Simulation summary

monoclinic Mg2Cd4S3Se3 (P2/m), Te_Se (next to 2 Cd and 4 Mg), 1 of 6 replaced by HSE03 => calculated largest spacing between adjacent energy levels near the Fermi level 0.529 eV, calculated gap between the highest occupied and lowest unoccupied levels 0.529 eV
tetragonal Na4UO5 (I4/m), neutral V_Na, 40 atoms per supercell by HSE => calculated largest spacing between adjacent energy levels near the Fermi level 3.478 eV, calculated gap between the highest occupied and lowest unoccupied levels 0.139 eV, total magnetic moment per cell 1 Bohr magnetons, highest spin moment of any atom 0.181 Bohr magnetons
α-Sr2CuB2O6 by DSH (remark: doubtful) => calculated largest spacing between adjacent energy levels near the Fermi level 7.096 eV
monoclinic Al13Ge2P10Sb5 (C2), far configuration by HSE (remark: doubtful) => calculated largest spacing between adjacent energy levels near the Fermi level 0.608 eV
K2TlInO4 (P2/m), neutral In-on-Tl antisite, 32-atom cell by HSE => calculated largest spacing between adjacent energy levels near the Fermi level 2.703 eV, calculated gap between the highest occupied and lowest unoccupied levels 2.703 eV
monoclinic InGa5AsSb5 (P2), neutral V_Ga (site 2 of 3), 24 atoms per supercell by r2SCAN+D4 => calculated largest spacing between adjacent energy levels near the Fermi level 0.292 eV, calculated gap between the highest occupied and lowest unoccupied levels 0.000 eV
B1 PbS, Sn_Pb, 6.25% Sn doping by HSE (remark: doubtful: the cell, or its vacuum, may be too small for this result) => calculated largest spacing between adjacent energy levels near the Fermi level 0.598 eV, calculated gap between the highest occupied and lowest unoccupied levels 0.598 eV [lab value: undoped PbS (Fm-3m): band gap = 0.41 eV (direct)]
KFeO2 (I-42d), Mn substituting for Fe, 1 in 8 by evGW@r2SCAN => calculated largest spacing between adjacent energy levels near the Fermi level 4.443 eV, calculated gap between the highest occupied and lowest unoccupied levels 4.443 eV
monoclinic NaInSeTe (Cc), neutral V_Se, 32 atoms per supercell by HSE => calculated largest spacing between adjacent energy levels near the Fermi level 2.181 eV, calculated gap between the highest occupied and lowest unoccupied levels 2.181 eV
tetragonal RbCaH2F (P4/mmm) by r²SCAN => calculated largest spacing between adjacent energy levels near the Fermi level 3.555 eV, calculated gap between the highest occupied and lowest unoccupied levels 3.555 eV
rhombohedral RhTe6Cl3 (R-3c), Br_Cl, 1 of 12 replaced by rVV10 => calculated largest spacing between adjacent energy levels near the Fermi level 0.861 eV, calculated gap between the highest occupied and lowest unoccupied levels 0.861 eV
tetragonal NaBiTi2O6 (P4mm), Sn_Bi, 1 of 4 replaced by HLE17 (remark: doubtful) => calculated largest spacing between adjacent energy levels near the Fermi level 0.961 eV [lab value: undoped Na0.5Bi0.5TiO3 (alloy, R3c): optical gap = 3.03 eV (ceramic, UV-visible)]
CaZn3F8 (Cm), neutral F vacancy (site 2 of 8), 36-atom cell by HSE => calculated largest spacing between adjacent energy levels near the Fermi level 4.040 eV, calculated gap between the highest occupied and lowest unoccupied levels 1.224 eV, total magnetic moment per cell 1 Bohr magnetons, highest spin moment of any atom 0.108 Bohr magnetons
trigonal Ba3Hf2ZrO9 (P-3m1) by N12-SX => calculated largest spacing between adjacent energy levels near the Fermi level 5.157 eV, calculated gap between the highest occupied and lowest unoccupied levels 5.157 eV
monoclinic GdNbO4, H_O (4-fold site), 3.12% H doping by HSE => calculated largest spacing between adjacent energy levels near the Fermi level 3.393 eV, calculated gap between the highest occupied and lowest unoccupied levels 1.758 eV, total magnetic moment per cell 55 Bohr magnetons, highest spin moment of any atom 6.945 Bohr magnetons [lab value: undoped GdNbO4 (monoclinic fergusonite, C2/c): band gap = 4.93 eV (powder, UV-vis diffuse reflectance)]
černýite (Cu2CdSnS4) by r2SCAN+rVV10 => calculated largest spacing between adjacent energy levels near the Fermi level 0.406 eV, calculated gap between the highest occupied and lowest unoccupied levels 0.284 eV [lab value: optical gap = 1.37 eV]
tetragonal ordered Mg0.375Cd0.375Zn0.25S (P-4) by r2SCAN+D3(BJ) => calculated largest spacing between adjacent energy levels near the Fermi level 2.688 eV, calculated gap between the highest occupied and lowest unoccupied levels 2.688 eV
CsMnTe2 (P-1), Mg substituting for Mn, 1 in 8 by HSE => calculated largest spacing between adjacent energy levels near the Fermi level 0.707 eV, calculated gap between the highest occupied and lowest unoccupied levels 0.000 eV, total magnetic moment per cell 3 Bohr magnetons, highest spin moment of any atom 4.212 Bohr magnetons
cubic Cs2ZrCl6 (Fm-3m) by HSE => calculated largest spacing between adjacent energy levels near the Fermi level 4.949 eV, calculated gap between the highest occupied and lowest unoccupied levels 4.949 eV [lab value: Cs2ZrCl6 (Fm-3m): optical gap = 4.77 eV (nanostructure, UV-visible absorption onset)]
monoclinic Cd11RuTe12 (C2) by HSE12s => calculated largest spacing between adjacent energy levels near the Fermi level 0.438 eV, calculated gap between the highest occupied and lowest unoccupied levels 0.438 eV, highest spin moment of any atom 1.595 Bohr magnetons
monoclinic ScAl2B3N6 (Cm), O_N (site 3 of 6), 5.56% O doping by r²SCAN => calculated largest spacing between adjacent energy levels near the Fermi level 1.607 eV, calculated gap between the highest occupied and lowest unoccupied levels 0.883 eV
SrCaNI (R3m), Bi substituting for Ca, 1 in 7 by r2SCAN+D3(BJ) => calculated largest spacing between adjacent energy levels near the Fermi level 1.264 eV, calculated gap between the highest occupied and lowest unoccupied levels 0.583 eV
InGaZnO4 (R3m) by DSH => calculated largest spacing between adjacent energy levels near the Fermi level 4.340 eV, calculated gap between the highest occupied and lowest unoccupied levels 4.340 eV [lab value: InGaZnO4 (R-3m): band gap = 3.5 eV (single crystal)]
monoclinic SbSBr (C2/m), neutral Sb_S, 36 atoms per supercell by HSE06+D3(BJ) => calculated largest spacing between adjacent energy levels near the Fermi level 0.739 eV, calculated gap between the highest occupied and lowest unoccupied levels 0.595 eV, total magnetic moment per cell 1 Bohr magnetons, highest spin moment of any atom 0.267 Bohr magnetons [lab value: undoped SbSBr (Pnma): band gap = 2.22 eV]